Simulation summary

CdLa3O (space group Pm-3m), +2% uniaxial strain along [110], other dimensions held
functional: optB88-vdW
remark: without LO-TO splitting
highest Γ-point phonon frequency: 338 1/cm

CaTlCsBrI3 (space group Imm2)
functional: hybrid DFT (HSE06)
remark: without LO-TO splitting
highest Γ-point phonon frequency: 215 1/cm

InAl3N2As2 (space group P3m1), at 20 GPa
functional: hybrid DFT (HSE06)
remark: without LO-TO splitting
highest Γ-point phonon frequency: 803 1/cm

Ru5Ag2 (space group I4/mmm), constrained to the Ag2Cu5 lattice
functional: DFT (r2SCAN)
remark: without LO-TO splitting
highest Γ-point phonon frequency: 305 1/cm

PbCdSn2Se4 (space group C2/m)
functional: DFT (PBEsol)
remark: without LO-TO splitting
highest Γ-point phonon frequency: 149 1/cm

B3AlAsSb3 (space group P3m1)
functional: DFT (r2SCAN)
remark: without LO-TO splitting
highest Γ-point phonon frequency: 623 1/cm

ZnCd4S2Se3 (space group Imm2)
functional: DFT (r2SCAN)
remark: without LO-TO splitting
highest Γ-point phonon frequency: 303 1/cm

Ca2CuZn3 (space group R-3m)
functional: DFT (PBEsol)
remark: without LO-TO splitting
highest Γ-point phonon frequency: 208 1/cm

Al2SrP2 (space group R-3m)
functional: DFT (r2SCAN)
remark: without LO-TO splitting
highest Γ-point phonon frequency: 445 1/cm

ordered Sn0.75Ge0.25O2 (space group Cmmm)
functional: DFT (r2SCAN)
remark: without LO-TO splitting
highest Γ-point phonon frequency: 788 1/cm

CuLiS (space group P-6m2)
functional: DFT (PBEsol)
remark: without LO-TO splitting
highest Γ-point phonon frequency: 314 1/cm

GaAuTe2 (space group I-42d), +3.6% [110] uniaxial strain, lateral dimensions fixed
functional: DFT (r2SCAN)
remark: without LO-TO splitting
highest Γ-point phonon frequency: 188 1/cm

RhNaRb2I4Br2 (space group C2/m)
functional: DFT (PBEsol)
remark: without LO-TO splitting
highest Γ-point phonon frequency: 244 1/cm

AgLiB2S4 (space group I-4)
functional: DFT (r2SCAN)
remark: without LO-TO splitting
highest Γ-point phonon frequency: 664 1/cm

KAg2SbCl6 (space group R-3)
functional: DFT (PBEsol)
remark: without LO-TO splitting
highest Γ-point phonon frequency: 244 1/cm

Zn2NbTi (space group P4/mmm), uniaxial strain ∥ [100]: -2%
functional: hybrid DFT (HSE06)
remark: without LO-TO splitting
highest Γ-point phonon frequency: 297 1/cm

LiO (space group P-6m2), at p = 12 GPa
functional: DFT (PBEsol)
remark: without LO-TO splitting
highest Γ-point phonon frequency: 867 1/cm
lab value: LiO (P63/mmc) at ambient pressure: highest zone-centre phonon 790 cm⁻¹ (powder, Raman)

AuScBa2O4 (space group P4/mmm), constrained to the Ba2ScAgO4 lattice
functional: r2SCAN+D3(BJ)-ATM
remark: without LO-TO splitting
highest Γ-point phonon frequency: 664 1/cm

In2ScLaO6 (space group R-3)
functional: hybrid DFT (HSE06)
remark: without LO-TO splitting
highest Γ-point phonon frequency: 599 1/cm

Pd2RhSc (space group P4/mmm)
functional: hybrid DFT (HSE06)
remark: without LO-TO splitting
highest Γ-point phonon frequency: 223 1/cm

CaB2ZrS3O3 (space group P1)
functional: DFT (PBEsol)
remark: without LO-TO splitting
highest Γ-point phonon frequency: 1246 1/cm

Te2Se (space group P63mc), at p = 6 GPa
functional: rVV10
remark: without LO-TO splitting
highest Γ-point phonon frequency: 199 1/cm

GaIn4Sb3As2 (space group R3m)
functional: PET-MAD-S 1.6 (machine-learned potential)
remark: without LO-TO splitting
highest Γ-point phonon frequency: 244 1/cm

TiSrP2O8 (space group P-3)
functional: DFT (PBEsol)
remark: without LO-TO splitting
highest Γ-point phonon frequency: 1171 1/cm